V4O5(PO4)2 in P1 / Boltzmann equation in r2SCAN+U / wave-like tunneling fraction of the lattice thermal conductivity at room temperature from the Boltzmann transport equation with r2SCAN+U: 4.81 % / mean fractional linewidth ⟨Γ/ω⟩ at room temperature from the r2SCAN+U phonon Boltzmann equation: 1.13 %
triiron boride in Cmcm, no. 63 / r²SCAN / E_f: -0.2 eV/atom
Ba3Ga3N5 in C2/c / PBE0 / magnetic moment: 0.0 μB/atom
Sc2GeTe4 in C2/m, gap: G0W0, wavelength: 193, period: 100, width: 30, height: 150 / Meep, on r2SCAN with the gap of G₀W₀@r2SCAN / WGP extinction ratio at 193 nm: 12.8 dB / wire grid polarizer transmission (193 nm): 26 %
LaHfPd6 in P4/mmm, (110) surface / r²SCAN / work function: 3.7 eV
Ta-Ni-Al compound Ta₄NiAl in P4/mcc, no. 124, (001) surface plane, no spin / r²SCAN / work function: 4.4 eV
ZnGeAsP in Cc, no. 9, temperature: 300, grain: 20 / r²SCAN / lattice thermal conductivity along the most conductive direction at room temperature (BTE, r2SCAN): 23.88 W/m-K / Tr(κ_L)/3 of the isotopically pure material at room temperature (BTE, r2SCAN functional): 22.92 W/m-K / 4-phonon to total scattering rate ratio for heat-carrying modes (phonon BTE, r2SCAN, 300 K): 7.5 % / κ-weighted median phonon MFP (r2SCAN, BTE, 300 K): 231.1 nm / r2SCAN phonon thermal conductivity in the a direction at room temperature from Boltzmann transport theory: 22.83 W/m-K / κ_ph(300 K) parallel to b from the Peierls–Boltzmann equation at the r²SCAN level: 20.46 W/m-K
AuZn3 in Pm-3n / r²SCAN / shear modulus μ: 33 GPa / Young's modulus of elasticity: 89 GPa
Y₂GeAs in R3̄m, no. 166 / r2SCAN+rVV10 / cell volume per atom: 25 Å^3/atom
inverse perovskite La₃InN / r²SCAN / phonon-limited resistivity at room temperature along the most conductive direction (r2SCAN, with any spin-orbit correction): 39.66 micro-ohm cm
Mo5Ge3 in I4/mcm / PBEsol / ρ: 9.79 g cm⁻³ / energy relative to the most stable decomposition products: 41 meV per atom / density of states at the Fermi level: 0.56 per eV per atom
Y-Pt-In compound YPt₂In in P6₃/mmc, no. 194, (202̄3) surface plane / r²SCAN / E_surf: 1.3 J m⁻²
Pd2InGa in P63/mmc, (11-23) surface / r²SCAN / E_surf: 1.3 J m⁻²
Sc₂SbTe in P6₃/mmc, no. 194 / the Boltzmann equation for a metal (on r2SCAN's electron-phonon coupling, with PBEsol's spin-orbit correction) / r2SCAN electron mean free path at room temperature, including any spin-orbit correction: 6.1 nm / r2SCAN electron-phonon resistivity at room temperature, SOC-corrected where applicable: 34.37 micro-ohm cm / r2SCAN resistivity of a square wire of width 8 nm at room temperature, including any spin-orbit correction: 41.6 micro-ohm cm / Drude relaxation time at room temperature (r2SCAN, with any spin-orbit correction): 14.1 fs / resistivity anisotropy ρ_max/ρ_min: 2.73 / e-ph-limited resistivity at room temperature, minimised over current direction: 27.11 micro-ohm cm
SiTeS in P21/c / Boltzmann equation in r2SCAN+rVV10 / off-diagonal share of the lattice thermal conductivity at room temperature from r2SCAN Boltzmann transport: 2.99 % / mean fractional phonon linewidth at room temperature from r²SCAN Boltzmann transport calculations: 1.29 %
indium niobate in P2/c, no. 13 / r2SCANh / magnetic moment: 0.0 μB/atom
V-W-Al compound V₄W₃Al in Im3̄m, no. 229 / r²SCAN (remark: with spin-orbit coupling) / energy relative to the most stable decomposition products: 31 meV per atom
cubic diamond (carbon) / r²SCAN / incompressibility: 451 GPa [measured: bulk modulus = 442 GPa (diamond, isothermal)]
Bi2CuSe3Cl in P21/m / r2SCAN+rVV10 / cell volume per atom: 25 Å^3/atom
YTi2O5 in Pmn21 / r2SCAN+U / cell volume per atom: 13 Å^3/atom
bazirite (barium zirconium silicate) / HSE06 / calculated minimum direct band gap: 6.58 eV / calculated band gap with SOC: 6.52 eV
galenobismutite (PbBi₂S₄) / r²SCAN / E_f: -0.5 eV/atom
Ti5NbC3 in C2/m / PBEsol / incompressibility: 149 GPa
aluminum, (100) surface plane / r²SCAN / work function: 4.3 eV [measured: work function = 4.2 eV (single crystal, (100) face, photoelectric)]
spinel zinc aluminum selenide / r²SCAN / magnetic moment: 0.0 μB/atom
Hg₂GeSe₄ in I4̄, no. 82 / r²SCAN / electronic contribution to the dielectric constant from r2SCAN: 9.42
Ga₂GeTe in I4̄2d, no. 122, temperature: 300, carriers: electrons, doping: 19 / r2SCAN's bands with HSE06's correction to the gap (with spin-orbit coupling) / calculated band gap with SOC: 0.97 eV
chalcopyrite cadmium germanium arsenide / r²SCAN / λ (r2SCAN, 0.1 holes/atom): 0.52 / r2SCAN ω_ln for hole doping of 0.1 per atom: 10.7 meV / T_c (anisotropic, r2SCAN, 0.1 holes/atom): 1.7 K / r2SCAN superconducting transition temperature at a doping of 0.1 holes per atom: 1.5 K
Zr-Ru compound Zr₃Ru in Cmcm, no. 63, (010) surface plane / r²SCAN / E_surf: 1.5 J m⁻²
Na₆GaNb₃Si₆O₂₄ in P1, no. 1 / r²SCAN / magnetic moment: 0.0 μB/atom
Ca2Au3In4Si2 in Cmmm / r²SCAN / magnetic moment: 0.0 μB/atom
2H-copper scandium oxide in P6₃/mmc, no. 194 / HSEsol / calculated bandgap: 3.6 eV [measured: CuScO2 (phase not stated): optical gap = 3.3 eV]